First-principles data

With DFT (r2SCAN), we obtain for the (110) tetragonal perovskite strontium stannate surface a surface energy of 1.3 J/m². Calculations on the (101) defect chalcopyrite cadmium indium telluride surface (I-4) with r2SCAN+rVV10 yield a surface energy of 0.5 J/m². Calculations on Ca9ReO9 (P4/nmm) with DFT (r2SCAN) yield a formation energy of -3.0 eV per atom. With DFT (r2SCAN), we obtain for La5RbO5Te3 (P4/nmm) a bulk modulus of 48 GPa. Calculations on Cu3Y8LiP4O8 (Aem2) with DFT (r2SCAN) yield a density of 5.25 g/cm³, an energy above competing phases of 35 meV/atom and a cohesive energy of 6.05 eV/atom. Calculations on InPd2Ni2Ac5 (P2/m) with DFT (r2SCAN) yield a formation energy of -0.5 eV per atom. Calculations on In4SiTe4 (Pa-3) with r2SCAN+rVV10 yield a magnetic moment of 0.0 μB per atom. With r2SCAN+rVV10, we obtain for Cu2Pd12Hf2I3 (P-4m2) a density of 10.04 g/cm³, an energy above competing phases of 117 meV/atom, a cohesive energy of 4.56 eV/atom and a states at Fermi level of 0.49 per eV per atom. Calculations on Rh5Sc3B2 (P4/mbm) with DFT (r2SCAN) yield a volume of 14 Å³ per atom. In experiments on it, the volume is 13.68 Å³/atom (diffraction). Calculations on ScBiO4 (Cmmm) with hybrid DFT (HSE06) yield a calculated band gap of 1.8 eV. With DFT (PBEsol), we obtain for Sc24KB12Sb6N15 (P-31m) a formation energy of -1.4 eV per atom. With DFT (r2SCAN), we obtain for NbSn2LuO6 (R3m) a volume of 15 Å³ per atom.